optB88-vdW gives platinum monoboride (PtB) [Cmcm, no. 63] a theoretical E_gap of 0.00 eV.
MS-B86bl gives URuB₄ [Cmmm, no. 65] a D(E) averaged from about 0.4 eV below to about 0.4 eV above EF of 0.902 states/eV per atom.
HSE06 gives Pb₂H₆Zn [P2₁/c, no. 14] (remark: doubtful: it includes the strain energy of another functional's geometry) an E_f of 0.36 eV per atom.
HSE06 predicts that ordered FeSi₀.₇₅Ge₁.₂₅ [C2, no. 5] has a theoretical direct band gap of 0.808 eV.
PBEsol predicts that Cd3SeTe2 [P-3m1] has an E_f of -0.32 eV per atom.
optB88-vdW gives PdAu2In4 [R-3m] a D(E) averaged from about 0.2 eV below to about 0.2 eV above EF of 0.380 states/eV per atom.
r²SCAN gives Bi₂GeO₅ [Cmc2₁, no. 36] (-3.6% [010] uniaxial strain) a strain energy per atom of 6.617 meV per atom and a longitudinal stress in uniaxial tension (+) or compression (−) of -3.823 GPa.
LDA gives InB₂NAs₂ [P3m1, no. 156] a D(E) averaged from about 0.4 eV below to about 0.4 eV above EF of 0.184 states/eV per atom.
SG4 gives V₃Mo₃Ge₂ [Pmm2, no. 25] a D(E) averaged from about 0.2 eV below to about 0.2 eV above EF of 0.419 states/eV per atom.
PBE0 predicts that SnHg2ZnTe4 [R3m] (remark: doubtful) has a theoretical direct band gap of 1.738 eV.
HSE06+D3 gives C16H11BrO [P21/c] a theoretical direct band gap of 2.759 eV and a directionally averaged hole effective mass (harmonic mean) of 4.266 m₀.
SevenNet-l3i5 (machine-learned potential) gives LaCo2As2 [I4/mmm] an E_f of -0.78 eV per atom.
PBEsol gives HfNb₂In [P4/mmm, no. 123] an E_f of -0.05 eV per atom.
DD-RSH-CAM gives HfZr3O8 [I-42m] a theoretical E_gap of 6.76 eV.
PBEsol+D3 predicts that H8NC3Cl [P21/c] (-1.2% uniaxial strain along [010]) has a directionally averaged hole effective mass (harmonic mean) of 3.781 m₀.
PET-MAD-S 1.6 (machine-learned potential) predicts that Ti₂NbB₄ [Immm, no. 71] has a modulus of rigidity (Hill average) of 185.3 GPa, an aggregate Young's modulus Y (VRH) of 427.6 GPa, a VRH Poisson's ratio of 0.153, an aggregate compressional wave velocity VP of 9.057 km/s, a polycrystalline transverse sound velocity of 5.794 km/s and a Debye temperature ΘD from the average sound velocity of 880.8 K.
r²SCAN predicts that In3Ga2BP6 [P3m1] has a volumetric mass density of 4.371 g cm⁻³, a mean nearest-neighbour (NN) spacing of 2.326 angstrom, a unit cell dimension a of 3.921 angstrom, a unit-cell parameter c of 19.42 angstrom and a mean first-shell distance ⟨R⟩ for the P site of 2.405 angstrom.
SevenNet-l3i5 (machine-learned potential) gives Co₄RuSi₅ [P4/m, no. 83] (remark: doubtful: it relaxed to a cell whose proportions differ from the given one's by over 8%) an atomic volume of 11.4 Å3/atom.
PBEsol gives K₄WO₅ [I4, no. 79] a min. optical phonon freq. at Γ (imag. as negative) of 74.69 cm^-1, an average ε∞ of 3.004, a mean long-wavelength refractive index of 1.733 and a birefringence Δn (ne − no) of -0.109.
r²SCAN predicts that SbFeO3 [R3c] (remark: not the ground state) has a maximum spin magnetic moment on a single atom of 4.074 Bohr magnetons.
PET-MAD-S 1.6 (machine-learned potential) predicts that MgB2GeN4 [I-42m] has an E_f of -0.60 eV per atom.
HSE06 gives Ir₇In [Fm3̄m, no. 225] (remark: without LO-TO splitting) a highest optical phonon frequency at Γ of 237 cm^-1.
HSE06 predicts that NaLi₂AcP₂ [P3̄m1, no. 164] has a theoretical direct band gap of 1.866 eV.
r2SCAN+SOC gives Sr₂Au₂Bi [Cmmm, no. 65] an E_f of -0.88 eV per atom.
In the lab, CuInTe2 (chalcopyrite, I-42d) shows a density of 6.1 g/cm³. rev-vdW-DF2 gives copper indium telluride (CuInTe₂) [Pm, no. 6] a volumetric mass density of 6.373 g cm⁻³, a mean nearest-neighbour (NN) spacing of 2.788 angstrom, a unit cell dimension a of 4.342 angstrom, a lattice constant b of 4.332 angstrom, a unit-cell parameter c of 6.009 angstrom and an angle β between the conventional lattice vectors a and c of 91.42 degrees.
SevenNet-l3i5 (machine-learned potential) predicts that Sr2Pd3ZnGe4 [P-4m2] has a min. optical phonon freq. at Γ (imag. as negative) of 23.40 cm^-1.
Experimentally, unstrained BaNb2O6 (C2221) has a band gap of 3.84 eV (powder, diffuse reflectance). HSE06 predicts that barium metaniobate (BaNb₂O₆) [Pmma, no. 51] ((001) in-plane biaxial strain of -1.2%) has a theoretical E_gap of 3.24 eV.
SevenNet-0 (machine-learned potential) gives LaYSiN₂O₂ [P3m1, no. 156] an atomic volume of 16.9 Å3/atom.
PBEsol predicts that TaFePt₂ [I4/mmm, no. 139] (collinear up-up-down state) has a D(E) averaged from about 0.4 eV below to about 0.4 eV above EF of 0.704 states/eV per atom, a degree of spin polarisation around EF of -13.09 %, a maximum spin magnetic moment on a single atom of 2.241 Bohr magnetons and an energy relative to the FM-initialized state of 88.81 meV per Fe atom.
r²SCAN gives CaSnSb₂O₈ [C2/m, no. 12] (using the SrSnSb₂O₈ cell parameters) a mean nearest-neighbour (NN) spacing of 1.941 angstrom and a ⟨d⟩ from the Ca site to its 6 NNs of 2.500 angstrom.
HSE06 gives Sr₂IrRhZn₄ [Amm2, no. 38] an E_f of -0.38 eV per atom.
Measurements on C12H4I4O2S4 (P-1) find a volume of 17.76 Å³/atom (300 K, diffraction). r2SCAN+D3(BJ) predicts that C12H4I4O2S4 [P-1] has an atomic volume of 16.9 Å3/atom.